Calculated properties

At the PBEsol level, Ga5AsSb4 (space group I-4, tetragonal) ((110) biaxial strain, ε = +0.75%) shows a cell volume per atom of 27.5 Å3/atom.
According to HSE06, Li4SiGeS6 (space group Cm) has a calculated band gap of 2.42 eV.
At the Hartree-Fock level, Pb2MgCdSn2Se6 (space group C2, monoclinic) ((010) biaxial strain, ε = -1.5%) shows a calculated direct band gap of 5.010 eV.
At the GFN1-xTB (tight binding) level, 4H-germanium (+4.5% shear deformation between [0001] and [11-20]) (remark: without LO-TO splitting) shows a highest phonon wavenumber at q = 0 (without LO–TO splitting) of 231 cm⁻¹. Experimentally, unstrained Ge (Fd-3m) has a highest zone-centre phonon of 301 cm⁻¹ (Raman spectroscopy).
At the AM05 level, L1₁-ordered PtCu shows a N(E) within ~0.2 eV of E_F of 0.442 states/eV per atom and a mean Fermi speed of 7.150 10⁵ m/s.
According to HSE06, RhNi2Cu2Al5 (space group P4mm, tetragonal) ((001) biaxial strain, ε = -0.5%) has a calculated band gap of 0.00 eV.
According to BLYP, Mo2FePt9 (space group P4/mmm, tetragonal) (fixed Cr2FePt9 cell) (remark: doubtful) has a N(E) within ~0.4 eV of E_F of 1.076 states/eV per atom, a spin polarisation near the Fermi level of -34.83 % and a maximum local spin moment of 3.099 μ_B.
According to PET-OMat-S (machine-learned potential), SrNiS2O (space group Cmcm, orthorhombic) (remark: doubtful: it relaxed to a cell whose proportions differ from the given one's by over 8%) has a cell volume per atom of 18.7 Å3/atom.
At the PBEsol+DMFT level, Fe2Pd2Ni3 (space group C2/m, monoclinic) ((001) biaxial strain, ε = +1.6%) shows a calculated band gap of 0.00 eV.
According to SG4, Y4Ag4Se3STe4 (space group Pm, monoclinic) has a hole conductivity effective mass (directional harmonic mean) of 0.810 m_0.
At the r²SCAN level, GaSb (space group P42/mnm) shows a calculated density of 5.206 g/cc, a mean nearest-neighbor separation of 2.644 angstrom, a lattice parameter along the a axis of 7.499 angstrom, a length of lattice vector c of 4.344 angstrom and an average nearest-neighbor distance at the 4-coordinate Ga site of 2.664 angstrom. In experiments on GaSb (zincblende, F-43m), the density is 5.614 g/cm³.
At the OFR2 level, Pd2AuAgSn4 (space group P-3m1) (+1.5% uniaxial strain along [0001]) shows a cell volume per atom of 21.1 Å3/atom.
At the AM05 level, HfTaNbN3 (space group P3m1, trigonal) shows a N(E) within ~0.2 eV of E_F of 0.410 states/eV per atom.
At the PBEsol level, In3Ga4P6As (space group R3m, rhombohedral) ((0001) biaxial strain, ε = +2%) shows a calculated band gap of 0.51 eV.
According to MACE-MPA-0 (machine-learned potential), ZrAu8 (space group I4/mmm, tetragonal) has a cell volume per atom of 18.4 Å3/atom.
At the BEEF-vdW level, Pd4Ni (space group R-3m, rhombohedral) (ferromagnetic (0001) sheets with alternating magnetization) shows a N(E) within ~0.4 eV of E_F of 1.599 states/eV per atom, a maximum local spin moment of 0.928 μ_B and an energy with respect to the ferromagnetically initialized state of 7.89 meV per Ni atom.
According to MACE-MPA-0 (machine-learned potential), U2PN2 (space group I4/mmm, tetragonal) has a C44 of 4.81 GPa and a Poisson's ratio (Hill) of 0.390.
At the rigid-ion Morse (force field) level, Sc2GeO5 (space group C2/c, monoclinic) (uniaxial strain ε = -2% along [010]) shows an E(ε) − E(0) of 3.036 meV/atom and a uniaxial stress (tension positive) of -3.851 GPa.
According to r2SCAN+D3(BJ), TaSe2 (tantalum(IV) selenide) (space group R-3m, rhombohedral) ((0001) biaxial strain, ε = +1.6%) has a N(E) within ~0.2 eV of E_F of 0.589 states/eV per atom, a mean Fermi speed of 4.676 10⁵ m/s, an E(ε) − E(0) of 5.529 meV/atom and a mean biaxial stress (tension positive) of 2.410 GPa.
According to HSE06, KInSe2 (space group I-42d, tetragonal) has a calculated direct band gap of 2.367 eV and a hole conductivity effective mass (directional harmonic mean) of 0.685 m_0. In experiments on KInSe2 (C2/c), the band gap is 2.71 eV (film, UV/visible spectroscopy).
At the optB86b-vdW level, TlFeSe2 (space group C2/m, monoclinic) (uniaxial strain ε = -1% along [010]) (remark: not the ground state; doubtful) shows a calculated band gap of 0.00 eV. Measurements on unstrained TlFeSe2 (C2/m) find a band gap of 0.68 eV (electrical conductivity vs temperature).
At the LDA level, MgPbSSe (space group P-6m2, hexagonal) (+1.6% equibiaxial strain in (0001), other strain components zero) shows a calculated direct band gap of 0.708 eV.
According to PBEsol, MnTiSb2 (space group P-3m1) (spins parallel) has a cell volume per atom of 20.0 Å3/atom.
At the SevenNet-0 (machine-learned potential) level, Pb6SSe4Te (space group P3m1, trigonal) shows a cell volume per atom of 30.4 Å3/atom.